First-principles data

In2Ga2AsP2Sb [P2], at 1.5 GPa; r²SCAN; computed band gap 0.36 eV
irarsite (IrAsS) [P213]; DD-r2SCANH; computed band gap 2.36 eV
La2Ir2Pd [C2/m]; HSE06; computed band gap 0.00 eV
ordered InAs0.25P0.75 [Cm]; HSE12s; computed band gap 1.19 eV
RuGa2 [Fddd], (100) biaxial strain, ε = -2%; r2SCAN-L; computed band gap 0.39 eV [lab value: unstrained RuGa2 (Fddd): band gap = 0.36 eV (polycrystal, 95% dense, Arrhenius fit of resistivity above 500 K)]
ordered ScSe0.5S0.5 [R3m]; TPSS; computed band gap 0.00 eV
ordered In0.25Ga0.25Al0.5Sb0.5As0.5 [Cm], uniaxially strained by +1.2% along [010]; M06-2X; computed band gap 3.46 eV
ordered Ge0.25Si0.75 [P3m1], biaxially strained by +2.4% in the (0001) plane, cell otherwise fixed; LAK; computed band gap 0.97 eV
HfSSe [P3m1], at 1 GPa; rVV10; computed band gap 0.29 eV
AlBiS2 [C2/c]; HSE06; computed band gap 0.00 eV
BaMg3Se4 [Pm-3m]; N12-SX; computed band gap 1.52 eV
Sr2CdSb2 [Cmc21], +1% strain along [001], no Poisson relaxation; LAK; computed band gap 1.12 eV
CdZn2SSe2 [Cm], uniaxially strained by +2% along [100]; HSE06; computed band gap 2.04 eV
Hf2TaIrO8 [Cmm2]; r²SCAN; computed band gap 1.11 eV
Zr2TaIr [P42/mmc]; HSE06; computed band gap 0.00 eV
K2PtS2 [Immm], biaxially strained by +3% in the (010) plane, cell otherwise fixed; HSE06; computed band gap 2.29 eV